First-principles data

delta-dierbium trisulfide (P21/m) / HSE06+D3 / atomic volume: 22 Å3/atom; vs expt.: volume 22.95 Å³/atom (diffraction)
C15 NbCo2 / optB86b-vdW / atomic volume: 12 Å3/atom; vs expt.: volume 12.95 Å³/atom (diffraction)
niobium(V) iodide (P-1) / DFT-HSE06 / atomic volume: 46 Å3/atom; vs expt.: volume 37.95 Å³/atom (diffraction)
strontium gallium sulfide (Fddd) / optB86b-vdW / atomic volume: 23 Å3/atom
ThSi2 (P6/mmm) / DFT (LDA) / atomic volume: 20 Å3/atom; vs expt.: volume 19.35 Å³/atom (diffraction)
rock-salt CrN (Fm-3m) / OFR2 / atomic volume: 9 Å3/atom; vs expt.: volume 8.92 Å³/atom (diffraction)
Bi2Ga4O9 (Pbam) / BEEF-vdW / atomic volume: 14 Å3/atom; vs expt.: volume 11.97 Å³/atom (293 K, diffraction)
Na2Be4(B2O5)(BO3)2 (P1) / BLYP / atomic volume: 10 Å3/atom
vanadium trichloride (R-3) / PBE+D3 / atomic volume: 22 Å3/atom; vs expt.: volume 22.62 Å³/atom (diffraction)
potassium lead chloride (P21/c) / DFT-HSE06 (remark: it relaxed far from the starting structure) / atomic volume: 28 Å3/atom; vs expt.: volume 27.44 Å³/atom (diffraction)
dithallium trioxide (Ia-3) / AM05 / atomic volume: 15 Å3/atom; vs expt.: volume 14.62 Å³/atom (diffraction)
CuAl2-type iron hemiboride / vdW-DF2 / atomic volume: 10 Å3/atom; vs expt.: volume 9.24 Å³/atom (diffraction)
α-dicobalt silicide / MS2 / atomic volume: 10 Å3/atom; vs expt.: volume 10.89 Å³/atom (diffraction)
gahnite (zinc aluminate) / r2SCAN+rVV10 / atomic volume: 9 Å3/atom; vs expt.: volume 9.46 Å³/atom (diffraction)
chromium aluminium carbide MAX phase (P63/mmc) / revTPSS / atomic volume: 11 Å3/atom
iridarsenite (iridium diarsenide) (P21/c) / PBE+D3 / atomic volume: 17 Å3/atom; vs expt.: volume 17.34 Å³/atom (diffraction)